Crystal	Symmetry	System	Method	Remark	Result	measured
Sr2RuGaO6	#225	-	DFT (PBEsol)	not the ground state	net magnetic moment μ 0.29 μB per atom	-
ordered Cd0.75Hg0.25S0.25Se0.75	#6	-	r2SCAN meta-GGA	-	average distance d_avg from Cd to the 4 nearest atoms 2.633 Å; average distance d_avg from Hg to the 4 nearest atoms 2.640 Å	-
LaIn2Al2	#139	-	MACE-MPA-0 (machine-learned potential)	-	average volume per atom 24.6 Å³ per atom	-
MgHf2Rh	#99	at a pressure of 6 GPa	HISS	-	average volume per atom 18.2 Å³ per atom	-
Mg3PBr3	#6	lattice fixed to that of Mg3PCl3	r2SCAN meta-GGA	-	static relative permittivity 6.0	-
fcc iridium	#225	(111) plane strained biaxially by -1.6%	DFT-LDA	-	average volume per atom 13.6 Å³ per atom	unstrained Ir (Fm-3m): volume = 14.15 Å³/atom (diffraction)
ordered Cd2Sn0.5Si0.5O4	#216	-	PET-OMAD-S (machine-learned potential)	-	modulus of rigidity (Hill average) 37.60 GPa; E_Hill 103.9 GPa; elastic stiffness c11 202.6 GPa; elastic stiffness c12 119.0 GPa; elastic stiffness c44 35.04 GPa; Poisson's ratio (Voigt–Reuss–Hill average) 0.382	-
Nb2Cr3Mo	#166	(0001) plane strained biaxially by -0.5%	HSE06 hybrid DFT	without LO-TO splitting	highest optical phonon frequency at Γ 400 1/cm	-
Sc2Se2S	#71	-	DD-RSH-CAM	-	calculated band-gap energy 1.47 eV	-
VInF3	Pm-3m	-3% biaxial strain in the (111) plane, other dimensions held	PBE0	-	largest normal-mode wavenumber at the simulation cell's Brillouin-zone center 538.6 1/cm; largest local spin magnetic moment μ_spin 2.409 Bohr magnetons; strain-induced change in total energy 14.46 meV per atom; ⟨σ_∥⟩ (tension positive) -5.561 GPa	-
La2Ag2SiGa	#156	-	PET-OMat-S (machine-learned potential)	-	modulus of rigidity (Hill average) 21.82 GPa; E_Hill 58.58 GPa; elastic stiffness c11 107.7 GPa; elastic stiffness c12 61.21 GPa; elastic stiffness c13 47.77 GPa; elastic stiffness c33 62.29 GPa	-
Mg5STe4	Imm2	-	SCAN+rVV10	-	ΔE_f -1.09 eV/atom	-
CdZn2SSe2	#8	-	PET-OMAD-S (machine-learned potential)	-	ΔE_f -0.67 eV/atom	-
ordered Mg0.25Cd0.75Te	#12	-	r2SCAN+SOC	-	N(E) within ~0.2 eV of E_F 0.131 states/eV per atom	-
MgTi2O4	Fd-3m	+3% biaxial strain in the (110) plane	TM	-	N(E) within ~0.4 eV of E_F 0.631 states/eV per atom; strain-induced change in total energy 14.21 meV per atom; ⟨σ_∥⟩ (tension positive) 7.314 GPa	-
Be3ZnSe4	#215	at a pressure of 8 GPa	DFT (PBEsol)	-	static relative permittivity 8.0	-
Pb3ZnSSe3	#38	-	r2SCAN meta-GGA	-	electron band mass 0.25 m0	-
CaAuLi	#44	-	r2SCAN meta-GGA	-	average volume per atom 21.9 Å³ per atom	-
Li3InAl2S6	I-4	-	PET-MAD-S 1.6 (machine-learned potential)	-	bulk modulus 45 GPa	-
ordered CuIn0.5Ga0.5SeTe	#5	(001) biaxial strain, ε_∥ = +3%, ε_⊥ = 0	DFT (PBEsol)	-	strain-induced change in total energy 17.94 meV per atom; ⟨σ_∥⟩ (tension positive) 3.528 GPa	-
calcium nitride fluoride	#227	-	DFT (PBEsol)	-	one-third of the trace of the high-frequency dielectric tensor 4.448; zero-frequency electronic refractive index (directional average) 2.109; linear birefringence (e-ray index minus o-ray index) 0.000	-
ScGaZnO4	#160	(0001) plane strained biaxially by +1.5%	r2SCAN+D3(BJ)-ATM	-	one-third of the trace of the high-frequency dielectric tensor 4.066; zero-frequency electronic refractive index (directional average) 2.016; linear birefringence (e-ray index minus o-ray index) -0.035	-
MgLa2TiO6	#148	-	r2SCAN meta-GGA	-	static relative permittivity 44.9	La(Mg0.5Ti0.5)O3 (alloy, P21/c): static permittivity = 27 (ceramic, at microwave frequency, sol-gel derived)
BaAgSi6	#123	-	HISS+SOC	-	average volume per atom 19.4 Å³ per atom	-